r2SCAN+D4 run on montroydite (HgO) [Pnma] finished: V/N = 16.4 A^3/atom; vs lab value: volume 16.07 Å³/atom (diffraction)
r²SCAN run on Cs2SmReN4 [P21/m, #11] finished: r2SCAN-calculated ε_inf = 4.68
r²SCAN run on AgZn3 (10-10) surface [P63/mmc, #194] finished: E_surf = 0.78 J/m2
r²SCAN run on Sc2GeSe2 [P4/nmm, #129] finished: V/N = 20.8 A^3/atom
r²SCAN run on Ni4GaO8 (001) surface [I-4m2, #119] finished: E_surf = 0.44 J/m2
r²SCAN run on Ca2BN2Cl (0001) surface [R-3m, #166], another termination (remark: may be polar) finished: E_surf = 1.67 J/m2
Boltzmann equation in the hybrid HSE06, with Tl's mass set to 55.9 run on chalcopyrite TlAgS2, temperature: 300, mass of: Tl, mass: 55.9 finished: wave-like tunneling fraction of κL at room temperature from the HSE06 Boltzmann transport equation with one element's atomic mass altered = 8.00 %, relative contribution of four-phonon processes to the scattering of heat-carrying modes at room temperature, from the HSE06 Boltzmann transport equation with the atomic mass of one element modified = 36.0 %, κL-weighted median phonon MFP at room temperature (HSE06 BTE, one element's atomic mass modified) = 47.8 nm, a-axis phonon thermal conductivity κph at room temperature from HSE06 Boltzmann transport with one element's mass artificially changed = 1.37 W/mK, κph,b (300 K, HSE06 BTE, modified mass for one atomic species) = 1.37 W/mK, lattice thermal conductivity along the c axis at room temperature (BTE, HSE06) with the atomic mass of one element altered = 1.62 W/mK
Boltzmann equation in r2SCAN+U run on Cu3WO6 [Pa-3, #205], temperature: 300 finished: mean relative phonon linewidth at room temperature (r2SCAN+U) = 5.9 %, fraction of the lattice thermal conductivity from wave-like tunneling at room temperature in r2SCAN with a Hubbard U correction = 33 %
r²SCAN run on MgCu [Pm-3m, #221] finished: ratio of the two largest principal plasma energies (smaller/larger) = 1, solar absorptance of a flat surface = 18 %, T_vis (daylight, 10 nm thick film) = 21 %, −Re(ε)/Im(ε) at a wavelength of 800 nm = 1.25, optical reflectivity at a wavelength of 800 nm = 79 %, difference in reflectivity between polarization directions at a wavelength of 800 nm = 0 points
Boltzmann equation in r2SCAN+rVV10 run on In2Te4S [P-1, #2], temperature: 300 finished: orientation-averaged phonon thermal conductivity at room temperature from r²SCAN Boltzmann transport calculations = 1.46 W/mK, κ_lat along the lowest-conductivity axis (T = 300 K, BTE, r²SCAN) = 0.53 W/mK, lattice thermal conductivity anisotropy ratio κ_max/κ_min at room temperature (BTE, r2SCAN) = 5.58, average phonon linewidth-to-frequency ratio at room temperature from the Boltzmann transport equation with r2SCAN = 2.90 %, r2SCAN BTE coherent share of κ_lat at room temperature = 7.00 %
r2SCAN with the gap of HSE06, with independent particles run on Na2PdS2 [Cmc21] finished: k_film(193 nm) = 1.52, film n at 193 nm = 1.90
r²SCAN run on InAlO2 [Pna21, #33] finished: formation energy per atom = -2.25 eV per atom
DD-RSH-CAM with spin-orbit coupling run on Y2NF3 [P-4m2] finished: theoretical bandgap = 4.97 eV
r2SCAN+rVV10 run on KTl3Mn2Sn2Te8 [P222, #16], temperature: 300 (remark: without scattering by spins) finished: highest principal lattice thermal conductivity (LTC) at room temperature from an r2SCAN phonon BTE calculation = 0.58 W/mK, average LTC at room temperature excluding isotope scattering, from r2SCAN Boltzmann transport calculations = 0.36 W/mK, BTE-calculated LTC along the a axis at room temperature using r2SCAN = 0.25 W/mK, b-axis lattice thermal conductivity at room temperature from the Boltzmann transport equation with r2SCAN = 0.22 W/mK, κL along c at room temperature (r2SCAN-BTE) = 0.58 W/mK
r²SCAN run on MgGe3O6 [P312, #149] finished: total magnetic moment per atom = 0.00 μB per atom
r²SCAN run on BaCuScTeS2 [Cmcm, #63] finished: total magnetic moment per atom = 0.00 μB per atom
r²SCAN run on BaIn4Se7 [Pc] finished: ρ = 5.06 g/cm^3, energy relative to competing phases = 35 meV per atom, cohesive energy = 3.44 eV per atom
HSE run on Bi4O4SeCl2 [I4/mmm, #139] finished: V/N = 19.3 A^3/atom
r²SCAN run on Cs5Ta2Nb3O10F10 [I4/m], (001) surface finished: ionization energy = 5.02 eV
r2SCANh, of the electrons alone, at long wavelengths run on Mg2Ti3O8 [C2/m] finished: optical birefringence = 0.375, RI = 2.073
r2SCAN+rVV10 run on CsSb2O6 [Fd-3m, #227] finished: formation energy per atom = -1.57 eV per atom
r2SCAN+U run on Ir2MoO6 [P42/mnm, #136] finished: bulk modulus B0 = 275 GPa
r²SCAN run on LiMg2SbP [Cmcm, #63] finished: lowest plasma energy ħω_p over all polarisations = 0.13 eV, ratio of the two largest principal plasma energies (smaller/larger) = 0.47, solar absorptance of a flat surface = 59 %, −Re(ε)/Im(ε) at a wavelength of 1064 nm = 3.71, optical reflectivity at a wavelength of 1064 nm = 41 %, difference in reflectivity between polarization directions at a wavelength of 1064 nm = 93 points
r2SCAN+rVV10 run on InZr2Se4 [P2/m, #10] finished: ρ = 5.22 g/cm^3, energy relative to competing phases = 40 meV per atom, cohesive energy = 4.94 eV per atom, D(EF) = 0.36 per eV per atom
HSE run on KNaSb2Se4 [P2/c] finished: theoretical bandgap = 1.40 eV
r²SCAN run on Zr2BSe (10-14) surface [R-3m, #166] finished: work function Φ = 3.70 eV
HSE run on Aurivillius-phase SrBi2Ta2O9 [Cmc21] finished: theoretical bandgap = 3.78 eV; vs lab value: band gap 3.94 eV (photoconductivity)
r²SCAN run on PtAl3O6H2 [P-3m1, #164] finished: lowest plasma energy ħω_p over all polarisations = 0.01 eV, ratio of the two largest principal plasma energies (smaller/larger) = 1, solar absorptance of a flat surface = 68 %, T_vis (daylight, 200 nm thick film) = 12 %, −Re(ε)/Im(ε) at a wavelength of 555 nm = 0.00, optical reflectivity at a wavelength of 555 nm = 11 %
r2SCAN+rVV10 run on NaBiTeSe [R3m, #160], temperature: 300 finished: κL along c at room temperature (r2SCAN-BTE) = 0.85 W/mK
r²SCAN run on FeNi2Pt [Cmcm, #63] finished: shear modulus = 88 GPa, E = 234 GPa
r2SCAN, from the Fermi surface run on Al3Ge [Cmcm] finished: mean plasma frequency = 6.43 eV
r²SCAN run on RuOsSi4 [Cmce, #64] finished: V/N = 14.0 A^3/atom